Simulation summary

## orthorhombic VHfTa2Ge2 (Amm2), under an applied pressure of 6 GPa
PET-OMat-S (machine-learned potential) results
volume: 16.6 Å^3/atom

## La3Ag (P63/mmc)
DFT (PBEsol) results
volume: 28.8 Å^3/atom

## cubic MgGe2TeO6 (Fm-3m)
CHGNet 0.3.0 (machine-learned potential) results
volume: 12.0 Å^3/atom

## siderite (FeCO3) (R-3c), +2% biaxial strain in the (11-20) plane
SevenNet-0 (machine-learned potential) results
volume: 10.4 Å^3/atom
observed: unstrained FeCO3 (R-3c): volume 9.77 Å³/atom (diffraction)

## trigonal Sn3SiGe4 (P3m1), under biaxial strain of -0.5% in the (11-20) plane
DFT (PBE) results
volume: 27.8 Å^3/atom

## tetragonal PbCaRu2O6 (I-42m), uniaxially strained by -3% along [100]
DFT (PBE) results
volume: 12.0 Å^3/atom

## trigonal Ag2CuIn (P3m1), under an applied pressure of 4 GPa
PET-OMAD-S (machine-learned potential) results
volume: 16.5 Å^3/atom

## Ta3TiC4 (C2/m)
PET-OMat-S (machine-learned potential) results
volume: 11.0 Å^3/atom